Calculated properties

Experimentally, CaSiO3 (P-1) at ambient pressure has a volume of 13.36 Å³/atom (diffraction).
Q: What does HSE06 give for cubic CaSiO3 perovskite (Pm-3m) (at 9 GPa)?
A: The mean atomic volume is 8.8 Å³/atom.

Task: estimate the PBEsol result for Cu$_{3}$Ni$_{4}$Fe (P4/mmm).
Answer: N(E) within ~0.2 eV of E$_{F}$ 0.968 states/eV per atom, spin polarization ratio near the Fermi energy -30.59 % and largest local magnetic moment (spin contribution) 2.531 μB

Task: estimate the HSE06 result for HgMgCa$_{2}$As$_{4}$ (I$\bar{4}$m2) (lattice fixed to that of Ba$_{2}$MgHgAs$_{4}$).
Answer: theoretical bandgap energy 0.00 eV

Task: estimate the HSE06+D3(BJ) result for C$_{20}$H$_{17}$N$_{3}$O$_{3}$ (P1) (P = 1 GPa).
Answer: theoretical bandgap energy 4.03 eV

Q: What does rVV10 give for C$_{10}$H$_{8}$N$_{2}$S (P$\bar{1}$) (P = 1.5 GPa)?
A: The minimum optical phonon frequency ω$_{min}$ at the Γ point (imaginary modes negative) is 68.37 cm^-1.

Q: What does PET-OMAD-S (machine-learned potential) give for Ag3AuC4N4S4 (P1)?
A: The E$_{f}$ is 0.28 eV/atom.

Task: estimate the HSE12s result for a freestanding sheet of Sn$_{2}$SeTe.
Answer: theoretical min. direct gap 1.213 eV and orientationally averaged effective hole mass (harmonic average) 0.186 m_0

Experiment gives NbO2 (I41/a) a shear modulus of 97.19 GPa (tetragonal, 296 K, Hill average from single-crystal constants, ultrasonic pulse), a C11 of 433 GPa (low-temperature phase (distorted rutile), at low temperature), a C12 of 93 GPa (low-temperature phase (distorted rutile), single crystal, low temperature) and a C13 of 171 GPa (single crystal, 293 K).
Q: What does r²SCAN give for alpha-niobium(IV) oxide (I4$_{1}$/a)?
A: The Hill-averaged shear modulus G$_{H}$ is 91.43 GPa, the E$_{Hill}$ is 243.2 GPa, the elastic constant C$_{11}$ is 396.3 GPa, the elastic constant C$_{12}$ is 125.9 GPa and the elastic constant C$_{13}$ is 176.8 GPa.

Measurements on Bi2S3 (Pnma) find an electron mass of 0.76 m_e (polycrystal, 3.4e+19 carriers per cm³, 295 K).
Task: estimate the r2SCAN+D3(BJ) result for orthorhombic bismuth sulphide ((100) biaxial strain, ε = +1.5%) (remark: doubtful: the result may have an error that comes from the set-up or the analysis).
Answer: average electron effective mass 0.55 m_0

Q: What does r²SCAN give for Ir$_{2}$ZrSi (Cmcm) ((010) biaxial strain, ε = -1.5%)?
A: The unit cell dimension a is 3.671 Å, the cell length b is 9.791 Å, the cell length c is 6.810 Å, the density ρ is 13.67 g cm⁻³, the average nearest-neighbour interatomic distance is 2.506 Å and the distance from zirconium to the closest atom in its first coordination shell is 2.760 Å.

Task: estimate the r²SCAN result for Sc5HfLi4 (P4/mmm) (on the lattice of Sc5HfCu4).
Answer: elastic constant C$_{33}$ 93.12 GPa, elastic constant C$_{44}$ 39.26 GPa, isotropic Poisson ratio (VRH) 0.341, v$_{L}$ (polycrystal) 5.316 km/s, polycrystalline transverse sound velocity 2.613 km/s and elastic Debye temperature θ$_{D}$ 332.1 K

Task: estimate the PBEsol result for Mn$_{2}$BeMgTe$_{4}$ (R3m) (remark: not the ground state).
Answer: theoretical bandgap energy 0.00 eV

Task: estimate the PET-MAD-S 1.6 (machine-learned potential) result for WVSiC$_{3}$ (P3m1).
Answer: mean atomic volume 11.4 Å³/atom

Task: estimate the HSE06+D3 result for C$_{6}$H$_{3}$F$_{3}$ (C2/c) (P = 2 GPa).
Answer: theoretical min. direct gap 5.590 eV and orientationally averaged effective hole mass (harmonic average) 3.123 m_0

Task: estimate the r²SCAN result for AuNi$_{3}$Se (Pm$\bar{3}$m).
Answer: density ρ 9.527 g cm⁻³, average nearest-neighbour interatomic distance 2.321 Å, unit cell dimension a 4.287 Å and average distance from the Se site to its 6 nearest neighbors 2.144 Å

Q: What does PBEsol+DMFT give for Co$_{5}$IrMo$_{2}$ (Amm2) (strained +2.25% in shear between [010] and [100])?
A: The maximum PM-phase persistent d-shell moment is 0.374 μB, the largest instantaneous d-shell magnetic moment is 1.772 μB and the mass enhancement m*/m is 1.558.

Task: estimate the EAM (force field) result for PdPt$_{2}$Co (P4/mmm).
Answer: elastic constant C$_{44}$ 86.85 GPa, isotropic Poisson ratio (VRH) 0.382, v$_{L}$ (polycrystal) 4.497 km/s, polycrystalline transverse sound velocity 1.965 km/s and elastic Debye temperature θ$_{D}$ 275.3 K

Task: estimate the PBEsol result for FeGa$_{2}$Ag$_{3}$SeS$_{5}$ (P1).
Answer: N(E) within ~0.4 eV of E$_{F}$ 0.317 states/eV per atom, spin polarization ratio near the Fermi energy -3.73 % and largest local magnetic moment (spin contribution) 3.302 μB

Task: estimate the PBEsol+SOC result for Ag$_{5}$Mg$_{4}$Sr (P4/mmm) (remark: doubtful).
Answer: N(E) within ~0.2 eV of E$_{F}$ 0.414 states/eV per atom

Task: estimate the r2SCAN+D3(BJ) result for C12H12I4CuN2 (P-1) (remark: doubtful: a missing or small moment may come from starting with too little spin, or none).
Answer: N(E) within ~0.4 eV of E$_{F}$ 0.108 states/eV per atom

Task: estimate the Stillinger-Weber (force field) result for Cd3Zn5S4Se4 (P3m1) (at 4 GPa).
Answer: mean atomic volume 21.9 Å³/atom

Q: What does r2SCAN+D3(BJ) give for Al$_{2}$SeSCl$_{2}$ (Pm) (-1.2% [010] uniaxial strain)?
A: The orientationally averaged effective hole mass (harmonic average) is 0.786 m_0, the median of the energy distribution of optical transitions is 8.105 eV, the E$_{strain}$ is 0.969 meV per atom and the applied uniaxial stress (σ > 0 for tension) is -0.994 GPa.

Task: estimate the r²SCAN result for SnPb$_{4}$S$_{3}$Se$_{2}$ (I4/mmm) (ε$_{biax}$ = +3.6% in the (110) plane, all other strains zero).
Answer: E$_{strain}$ 26.47 meV per atom and average in-plane stress (σ$_{xx}$ + σ$_{yy}$)/2 (tensile > 0) 3.646 GPa

Task: estimate the MS1 result for SnAu$_{2}$Mn (Fm$\bar{3}$m) (-0.75% [111] uniaxial strain).
Answer: N(E) within ~0.2 eV of E$_{F}$ 0.252 states/eV per atom, Fermi-surface average of v$_{F}$ 9.466 10⁵ m/s, spin polarization ratio near the Fermi energy -33.90 % and largest local magnetic moment (spin contribution) 4.160 μB

Task: estimate the PET-OMat-S (machine-learned potential) result for Y2MnPt9 (I4/mmm, no. 139) (remark: not the ground state).
Answer: E$_{f}$ -0.74 eV/atom

Task: estimate the HSE06 result for Ni$_{3}$Pt$_{4}$Cr (I4/mmm) (-1.2% [001] uniaxial strain).
Answer: total magnetic moment per atom 0.91 μB per atom

Q: What does HSE06+D3(BJ) give for TiZr$_{2}$Te$_{6}$ (C2/m) (remark: doubtful: it includes the strain energy of another functional's geometry)?
A: The E$_{f}$ is -0.94 eV/atom.

Q: What does PET-MAD-S 1.6 (machine-learned potential) give for 2H-tantalum(IV) telluride (remark: doubtful: it includes the strain energy of another functional's geometry)?
A: The energy difference ΔE with respect to the octahedral 1T phase is -11.07 meV per atom.

Q: What does r²SCAN give for Al$_{4}$InSb$_{4}$As (I$\bar{4}$)?
A: The mean atomic volume is 29.0 Å³/atom.

Task: estimate the LDA result for Pt$_{2}$Nb$_{3}$Ti$_{3}$ (R32).
Answer: N(E) within ~0.2 eV of E$_{F}$ 0.659 states/eV per atom

In the lab, unstrained Ti3Al (P63/mmc) shows a band gap of 0 eV (metallic, no gap).
Q: What does HSE06 give for Ti$_{3}$Al (trititanium aluminide) (P6$_{3}$/mmc) ((10$\bar{1}$0) biaxial strain, ε = -1.2%)?
A: The theoretical bandgap energy is 0.00 eV.

Task: estimate the r2SCAN+D3(BJ) result for C$_{2}$N$_{2}$O$_{6}$S$_{2}$ (C2/c) (P = 6 GPa) (remark: doubtful).
Answer: orientationally averaged effective hole mass (harmonic average) 4.552 m_0